Lattice constant c: calculated and measured

α-Li3AlH6
- lab: 9.513 Å (rhombohedral, powder, hexagonal setting, quoted experimental data)
- calculated, GGA-PBEsol: 9.357 Å
- calculated, r²SCAN: 9.373 Å

NiAs-type CrSb (P63/mmc)
- lab: 5.48 Å (NiAs type (B8))
- lab: 5.45 Å (NiAs type)
- lab: 5.44 Å (NiAs type, Cr-rich, alloy with 45.7 at.% Sb)
- calculated, GGA-PBE: 5.86 Å
- calculated, GGA-PBEsol: 5.729 Å
- calculated, DFT-LDA: 5.616 Å

Sr2FeO3Cl (P4/nmm)
- lab: 14.297 Å
- lab: 14.298 Å (diffraction)
- calculated, r2SCAN+D3(BJ): 14.22 Å
- calculated, GGA-PBEsol: 14.29 Å
- calculated, r²SCAN: 14.35 Å

YBr3 (R-3)
- lab: 19.15 Å (BiI3 type)
- calculated, HSE06+D3: 19.79 Å
- calculated, r2SCAN+D3(BJ): 19.13 Å

YPtMg (P-62m)
- lab: 4.076 Å (Guinier powder X-ray diffraction)
- calculated, r²SCAN: 4.102 Å

Sb8Te3 (R-3m)
- lab: 63.896 Å (powder, 90 K, diffraction)
- calculated, r2SCAN+D3(BJ): 64.53 Å
- calculated, r2SCAN+rVV10: 64.59 Å

Ba3Cr2WO9 (P63/mmc)
- lab: 14.3 Å (hexagonal BaTiO3 type)
- calculated, PBE+U: 14.25 Å

Ruddlesden–Popper Sr2FeO3F
- lab: 13.168 Å (293 K, diffraction)
- lab: 13.147 Å (diffraction)
- lab: 13.177 Å
- calculated, GGA-PBE: 13.34 Å
- calculated, PBE+U: 13.27 Å

åkermanite-type Ba2MnGe2O7
- lab: 5.53 Å (tetragonal, ceramic)
- calculated, PBE+U: 5.593 Å

Ruddlesden–Popper Ba3Sn2O7
- lab: 21.46 Å (powder)
- calculated, r²SCAN: 21.56 Å
- calculated, GGA-PBE: 21.67 Å
- calculated, GGA-PBEsol: 21.39 Å

Fe2TlS2 (I4/mmm)
- lab: 13.35 Å (X-ray diffraction)
- calculated, r²SCAN: 13.05 Å
- calculated, GGA-PBEsol: 12.72 Å

Ca2Hf7O16 (R-3)
- lab: 26.396 Å (diffraction)
- calculated, r²SCAN: 26.29 Å